When Co₂Ru₃ (No. 139) (-2.4% axial strain in the [001] direction) is calculated with DFT (r2SCAN) (remark: doubtful: it relaxed to a cell whose proportions differ from the given one's by over 8%), the DOS near EF (about ±0.2 eV) is 0.923 states/eV per atom, the spin polarization near the Fermi level is -18.73 %, the maximum local spin moment is 2.073 μ_B, the M_orb for the most magnetic atomic species is 0.070 μ_B, the strain energy Es is 3.915 meV/atom and the axial stress under uniaxial loading (tensile positive) is -4.227 GPa.
We ran SevenNet-l3i5 (machine-learned potential) on MgSiS₃ (No. 15) and found that its G_Hill is 25.80 GPa, its Hill-averaged Young's modulus is 65.66 GPa, its Voigt-Reuss-Hill Poisson ratio ν_VRH is 0.272, its longitudinal wave speed cL in a polycrystal is 5.837 km/s, its transverse wave speed cT in a polycrystalline solid is 3.264 km/s and its Debye characteristic temperature from elastic data is 396.1 K.
We ran rVV10 on C₆H₄N₂Se (No. 14) (at 1.5 GPa) and found that its computed minimum direct band gap is 3.016 eV.
When MnPdCoFe₃ (No. 156) is calculated with hybrid DFT (HSE06), the DOS near EF (about ±0.2 eV) is 0.390 states/eV per atom, the spin polarization near the Fermi level is -48.57 % and the maximum local spin moment is 3.822 μ_B.
We ran PET-OMat-S (machine-learned potential) on Ge₅Si₃C₆ (No. 8) (+2% isotropic strain within the (001) plane) and found that its volume is 13.4 Å³/atom.
We ran SevenNet-l3i5 (machine-learned potential) on PbBi2Ta2O9 (I4/mmm) and found that its volume is 14.0 Å³/atom.
We ran DFT-LDA on a sheet of InCl₃ (fixed InBr₃ cell) and found that its EA is 4.83 eV.
We ran DFT (PBEsol) on Hg₂Mg₃Se₂Te₃ (No. 44) and found that its electron effective mass is 0.10 m₀.
We ran DFT (PBEsol) on RuBa₃S₆ (No. 167) and found that its DOS near EF (about ±0.4 eV) is 0.750 states/eV per atom.
We ran PET-OMat-S (machine-learned potential) on TlRh₇ (No. 225) and found that its volume is 15.0 Å³/atom.
We ran DFT (PBEsol) on RuTiSi (No. 62) and found that its formation energy per atom is -0.85 eV atom⁻¹.
When SnPbFe₂Mn₄ (No. 115) is calculated with DFT (PBEsol) (remark: not the ground state; doubtful: the cells may be in different spin or electronic states, so their differences needn't come from the stated change), the DOS near EF (about ±0.2 eV) is 1.231 states/eV per atom, the spin polarization near the Fermi level is 16.30 % and the maximum local spin moment is 2.685 μ_B.
We ran hybrid DFT (HSE06) on Ag2TiBr6 (R-3) and found that its computed VBM–CBM gap is 2.02 eV.
We ran hybrid DFT (HSE06) on MnYCu₂Se₄ (No. 121) and found that its maximum local spin moment is 4.245 μ_B.
We ran vdW-DF-cx on Pd₂ZrZn (No. 194) and found that its DOS near EF (about ±0.2 eV) is 0.539 states/eV per atom.
Measurements on PdTe (P63/mmc) find a formation enthalpy of -39 kJ/mol, or -0.2 eV/atom (298 K). We ran DFT-LDA on PdTe (No. 186) (remark: doubtful: it includes the strain energy of another functional's geometry) and found that its formation energy per atom is -0.01 eV atom⁻¹.
We ran PET-OMat-S (machine-learned potential) on H₄MnSb₃NS₆ (No. 146) (remark: without LO-TO splitting) and found that its maximum zone-center phonon frequency (no LO-TO splitting) is 3244 1/cm.
We ran DFT (r2SCAN) on SrCuAs (P4/nmm) and found that its formation energy per atom is -0.81 eV atom⁻¹.
When PtBaSi₃ (No. 107) (-4.5% isotropic strain within the (001) plane) is calculated with DFT (r2SCAN) (remark: without LO-TO splitting), the maximum zone-center phonon frequency (no LO-TO splitting) is 362 1/cm.
We ran DFT (r2SCAN) on CrCsTe₂ (No. 160) (+0.5% isotropic strain within the (0001) plane) and found that its electron effective mass is 0.35 m₀.
When Zr3NbAl2C2 (P-6m2) is calculated with DFT (r2SCAN), the DOS near EF (about ±0.4 eV) is 0.369 states/eV per atom and the energy relative to the ordered P3m1 structure is 2.491 meV/atom.
When Zr₆CSb (No. 148) is calculated with DFT (r2SCAN), the D_calc is 6.734 g/cm^3, the ⟨dNN⟩ is 2.373 Å, the unit-cell parameter a is 8.715 Å, the c is 7.661 Å and the mean first-shell distance ⟨R⟩ for the Zr site is 2.265 Å.
Experimentally, HgTe (F-43m) has a band gap of 0 eV (a semimetal, at an unstated temperature). We ran GW (G0W0@PBE) on HgTe (P3221) and found that its computed minimum direct band gap is 1.148 eV.
We ran DFT (r2SCAN) on AuAgK₂Te₂ (No. 187) and found that its formation energy per atom is -0.77 eV atom⁻¹.
When KMnBiCl6 (P312) (spins ferromagnetic) is calculated with DFT (r2SCAN), the formation energy per atom is -1.57 eV atom⁻¹.
We ran DFT (PBEsol) on Cs₂N₃Cl (No. 127) and found that its bulk modulus B is 18 GPa.
When BiPTe (Pnma) is calculated with DFT (PBEsol), the computed VBM–CBM gap is 0.00 eV.
When Cr₂TaNbC₄ (No. 166) is calculated with DFT (PBEsol), the DOS near EF (about ±0.2 eV) is 0.589 states/eV per atom, the spin polarization near the Fermi level is 35.48 % and the maximum local spin moment is 1.667 μ_B.
When unstrained Ni (Fm-3m) is measured, the volume is 10.94 Å³/atom (293 K, diffraction). We ran OFR2 on Ni (Fm-3m) (-0.75% uniaxial strain along [111]) and found that its volume is 10.3 Å³/atom.
Experimentally, VPt (P4/mmm) at ambient pressure has a volume of 14.08 Å³/atom (diffraction). We ran MEAM (force field) on B19 VPt (Pmma) (at 2.5 GPa) and found that its volume is 13.9 Å³/atom.
We ran DFT (r2SCAN) on Al₃ZnPt₄Y₂ (No. 115) and found that its reflectance (589 nm) is 62.23 %, its n at 589 nm is 1.781, its Im(ñ) at 589 nm is 3.336, its n at 193 nm is 1.435 and its Im(ñ) at 193 nm is 1.819.
We ran PET-MAD-S 1.6 (machine-learned potential) on NbTa₂Ti₃Ge₄ (No. 38) and found that its volume is 16.1 Å³/atom.